First-principles data

hexagonal TaNbN2 (space group No. 174) / PET-OMAD-S (machine-learned potential) (remark: without LO-TO splitting) / highest phonon wavenumber at q = 0 (without LO–TO splitting): 687 cm⁻¹
Eu2HgBi (space group Fm-3m) / LDA / average band velocity magnitude at E_F: 4.816 10⁵ m/s / highest spin magnetic moment among all atomic sites: 7.185 μ_B
monoclinic TiGeSi4N8 (space group No. 6) / r²SCAN / theoretical E_gap: 2.4 eV
trigonal MgMnTe2 (space group No. 156) / PBEsol (remark: not the ground state) / harmonic average of the effective mass of holes over crystal directions: 0.291 m₀ / arithmetic mean of the Voigt and Reuss shear moduli: 10.70 GPa / Hill-averaged Young's modulus: 29.51 GPa / stiffness matrix element C11: 57.12 GPa / stiffness matrix element C12: 35.81 GPa / stiffness matrix element C13: 30.08 GPa
rhombohedral TaSi4C5 (space group No. 160) / PET-MAD-S 1.6 (machine-learned potential) (remark: without LO-TO splitting) / highest phonon wavenumber at q = 0 (without LO–TO splitting): 869 cm⁻¹
tetragonal Ca6CAs2Te (space group No. 123) / PBE / theoretical E_gap: 0.0 eV
cubic SrTiO3 (space group Pm-3m) / GW (G0W0 from PBE) / theoretical E_gap: 3.4 eV [measured: band gap = 3.2 eV (298 K)]
trigonal InGa3Se4 (space group No. 156) / LDA / formation energy: -0.5 eV/atom
BC8 C / LDA / V/N: 5 Å³ per atom [measured: C (Fd-3m): volume = 5.67 Å³/atom (diffraction)]
cubic Sr2CrReO6 (space group No. 225), (001) in-plane biaxial strain of +1%, no out-of-plane cell relaxation / PBE (remark: doubtful) / theoretical E_gap: 0.0 eV [measured: Sr2CrReO6 (Fm-3m): band gap = 0.21 eV (film, optical absorption and electrical transport)]
Sn8S3Se5 (space group C2/m) / r²SCAN / mean distance between the tin site and the 6 closest atoms: 2.969 Å
tetragonal ZrAl3, biaxial ε_∥ = -2%, (001) plane / PBEsol / cell parameter a: 3.905 Å / lattice constant c: 17.33 Å / mass per unit volume: 4.328 g cm⁻³ / mean NN distance: 2.762 Å / shortest bond length from Al to its first coordination sphere: 2.761 Å / distance from aluminum to the furthest atom in its first coordination sphere: 2.990 Å [measured: unstrained ZrAl3 (D0_23, I4/mmm): a = 4.01, c = 17.3 Å; unstrained ZrAl3 (tetragonal, I4/mmm): density = 4.1 g/cm³]
orthorhombic PbSi2C3 (space group No. 44), uniaxial strain ∥ [010]: +1.6% / PBE / V/N: 13 Å³ per atom
orthorhombic HfSnS4 (space group No. 59) / revTPSS / theoretical E_gap: 1.0 eV
Ge3SiO8 (space group C2), +1% uniaxial strain along [100] / PBE / cell parameter a: 7.276 Å / length of lattice vector b: 7.179 Å / lattice constant c: 7.192 Å / mass per unit volume: 3.306 g cm⁻³ / mean NN distance: 1.709 Å / shortest bond length from O to its first coordination sphere: 1.635 Å
tetragonal Sr2ZrPbO6 (space group No. 87) / PBE / theoretical smallest valence-to-conduction band gap at the same k-point: 2.450 eV
trigonal LaScIn2O6 (space group No. 164) / PBEsol / V/N: 14 Å³ per atom
trigonal Sn2SSe2Te (space group No. 156) / PBE+D3(BJ) / mass per unit volume: 5.951 g cm⁻³ / mean NN distance: 2.774 Å / cell parameter a: 3.826 Å / lattice constant c: 12.21 Å / mean distance between the tin site and the 6 closest atoms: 2.913 Å
hexagonal NiTe, biaxial ε_∥ = +0.5%, (0001) plane / PW91 (remark: without LO-TO splitting) / highest phonon wavenumber at q = 0 (without LO–TO splitting): 164 cm⁻¹
Ta6CN5 (space group P2/m), at 1.5 GPa / PBE / density of states within about 0.4 eV of the Fermi energy: 0.387 states/eV per atom
BaCaAu2Si2 (space group Pmm2) / RPBE / V/N: 26 Å³ per atom
tetragonal PbSn (space group No. 119), pressure: 1 GPa / PBE / dilatation ΔV/V: -2.277 %
orthorhombic Ta3CN2 (space group No. 38) / PBEsol / cell parameter a: 2.910 Å / length of lattice vector b: 9.153 Å / lattice constant c: 5.174 Å / mass per unit volume: 14.04 g cm⁻³ / mean NN distance: 2.087 Å
O3-NaCoO2 (space group No. 166), pressure: 20 GPa / PBE / V/N: 9 Å³ per atom